Simulation summary

At the DFT (r2SCAN) level, a neutral missing Zn atom in K2NiF4-type ZnK2F4 (periodic cell with 35 atoms) shows a net spin magnetization integrated over the cell of 2 μB and a highest spin moment of any atom of 0.151 μB.
At the hybrid DFT (HSE06) level, ordered Cd0.75Zn0.25Te0.75Se0.25 [#8] (remark: doubtful: it includes the strain energy of another functional's geometry) shows a mixing enthalpy with respect to I-42m Cd3ZnTe4 and I-42m Cd3ZnSe4 of 7.819 meV/atom.
At the DFT (r2SCAN) level, AlCu2Rh2NbTi2 [#25] shows a volume of 14.6 Å³/atom.
At the hybrid DFT (HSE06) level, the (010) Al2In4Sr3 surface [#12] (9.7-Å-thick slab) shows a DOS within ~0.2 eV of E_F of 0.522 states/eV per atom.
According to HSE03, a neutral missing W atom (site 2 of 3) in W3NbS3Se5 [#8] (periodic cell with 24 atoms) (remark: doubtful: the cell, or its vacuum, may be too small for this result) has a DOS within ~0.4 eV of E_F of 0.077 states/eV per atom.
At the DFT (PBEsol) level, a neutral missing Sr atom in Ga4Cu3IrSr2 [#115] (periodic cell with 30 atoms) shows a DOS within ~0.4 eV of E_F of 0.504 states/eV per atom.
At the DFT (LDA) level, In2IrO6 [#136] shows a net magnetization of 0.00 μB/atom.
According to DFT (PBEsol), the (001) ZrSi2O6 surface [#15] (5.1-Å-thick slab) has an IP of 7.12 eV.
At the SevenNet-0 (machine-learned potential) level, Mn substituting for Hf in HfTiP [P31m] (1 in 9) shows a substitution energy E_sub of 1.71 eV.
At the DFT (r2SCAN) level, a substitutional Cd impurity at the In site in Al5InP2Sb4 [#1] (1 out of 4) shows a lattice constant a of 4.198 Å, a lattice constant b of 8.526 Å, a c-axis lattice parameter of 9.551 Å, an average distance from the impurity site to the 4 nearest atoms of 2.696 Å and a relative variation of the volume per atom of -0.347 %.
According to DFT (PBEsol), the (100) surface of Pd2In3 [P4/mbm] (7.3 Å film) has a work function φ of 4.49 eV.
According to DFT (PBEsol), the (11-20) PdMg3 surface [#194] (4.6-Å-thick slab) (remark: doubtful) has a work function φ of 3.45 eV.
At the DFT (LDA) level, a neutral missing In atom (site 3 of 4) in Ga2In4Se5S [#156] (36-atom host supercell, chemical potentials taken from the elemental phases) (remark: doubtful: it includes the strain energy of another functional's geometry) shows a defect formation energy of 2.65 eV.
According to HSEsol, a neutral missing Ca atom in La2CaSbN [#123] (periodic cell with 30 atoms) has a DOS within ~0.4 eV of E_F of 0.453 states/eV per atom.
At the hybrid DFT (HSE06) level, a neutral Ga-on-Ni antisite in VNiGa [P63/mmc] (36-atom cell) shows a DOS within ~0.4 eV of E_F of 0.561 states/eV per atom.
According to HSE12s, the (110) surface of VRh3Ga2 [P4/mmm] (4.0 Å film) has a work function φ of 4.53 eV.
According to DFT (r2SCAN), a substitutional Co impurity at the Cu site in Al4Cu4La3 [#121] (1 out of 12) has a lattice constant a of 7.684 Å, a c-axis lattice parameter of 7.689 Å, an average distance from the impurity site to the 4 nearest atoms of 2.478 Å and a relative variation of the volume per atom of -0.440 %.
According to hybrid DFT (HSE06), a substitutional Pb impurity at the Zr site in ZrSnS3 [#62] (1 out of 8) (remark: doubtful) has a computed widest band gap in the vicinity of the Fermi level of 0.652 eV. Experiment gives undoped ZrSnS3 (Pnma) a band gap of 1.16 eV (powder, optical measurement).
According to r²SCAN+D4, S substituting for Se (3-fold site) in a sheet of Bi2Se2Te (7.14% S) (remark: doubtful) has an IP of 5.65 eV.
At the hybrid DFT (HSE06) level, a substitutional Ti impurity at the Cr site (next to 2 Br and 4 Te) in a sheet of ordered CrTeBr0.5I0.5 (1 out of 12) (remark: doubtful) shows a work function φ of 5.66 eV.
According to DFT (r2SCAN), Fe6Al2GaB6 [C2/m] has a crystallographic density D_x of 6.380 g/cm^3, an average nearest-neighbor distance ⟨d_NN⟩ of 1.999 Å, a lattice constant a of 6.430 Å, a lattice constant b of 10.92 Å, a c-axis lattice parameter of 4.078 Å and a β (conventional cell) of 107.9 degrees.
According to DFT (r2SCAN), BaPdO3 [C2/m] (remark: doubtful) has a CBM effective mass of 1.16 m₀.
At the HSE06+D3(BJ) level, W4TaS8Se2 [#8] (remark: doubtful: it includes the strain energy of another functional's geometry) shows a formation energy from the elements of -0.97 eV atom⁻¹.
According to hybrid DFT (HSE06), TiRhAs [P-62m] has a DOS within ~0.2 eV of E_F of 0.352 states/eV per atom.
According to DFT (r2SCAN), a neutral missing Hg atom (site 2 of 3) in Hg3BeS4 [#8] (32-atom host supercell, chemical potentials taken from the elemental phases) has a defect formation energy of 2.34 eV.
According to hybrid DFT (HSE06), Fe6CoGe [C2/m] has a net magnetization of 2.38 μB/atom.
At the PET-MAD-S 1.6 (machine-learned potential) level, the (110) surface of HfZr3Pd2 [P4mm] (9.3 Å film) shows an E_surf of 1.88 J/m^2.
At the DFT (PBEsol) level, ZnLaSi [#194] shows a DOS within ~0.2 eV of E_F of 0.753 states/eV per atom, a Hill shear modulus of 61.45 GPa, a VRH Young's modulus of 148.3 GPa, a stiffness matrix element C11 of 182.3 GPa, a stiffness matrix element C12 of 44.21 GPa and a stiffness matrix element C13 of 48.37 GPa.
At the r²SCAN+rVV10+SOC level, the (101) Hg2SiTe4 surface [#121] (11.1-Å-thick slab) (remark: doubtful: it includes the strain energy of another functional's geometry) shows an E_surf of 0.26 J/m^2.
According to hybrid DFT (HSE06), the (100) FeMnSi2 surface [#4] (4.4-Å-thick slab) has a DOS within ~0.2 eV of E_F of 0.260 states/eV per atom, a spin polarization P close to the Fermi level of -2.59 % and a highest spin moment of any atom of 3.553 μB.
At the DFT (r2SCAN) level, the (010) AlAg2BaSe4 surface [#23] (10.7-Å-thick slab) shows a computed energy gap of 0.00 eV.
At the HSE06+D3(BJ) level, a freestanding sheet of BiZnMg [#12] (1-layer slab) (remark: doubtful: it includes the strain energy of another functional's geometry) shows a formation energy from the elements of 0.15 eV atom⁻¹.